β-indium monoselenide(0001), Se termination above In, from the bulk band edges
functional: hybrid DFT (HSE06)
conduction band minimum below the vacuum level: 4.54 eV
measured: InSe (layered, R3m): electron affinity = 4.45 eV (few layers)

SrCaSeS(21-34) (space group R3m), SrCaSeS termination above SrCaSeS, from the bulk band edges
functional: hybrid DFT (HSE06)
conduction band minimum below the vacuum level: 2.02 eV

Bi2Si3O9(10-10) (space group P63/m), 2 O termination above Bi2O2, Si, O, Si, O and 2 O, from the bulk band edges
functional: hybrid DFT (HSE06)
conduction band minimum below the vacuum level: 3.28 eV

α-Gd2NCl3(110), a half layer of Cl termination above Cl, pattern: 1 of 2 that end so, from the bulk band edges
functional: DFT (r2SCAN)
conduction band minimum below the vacuum level: 2.82 eV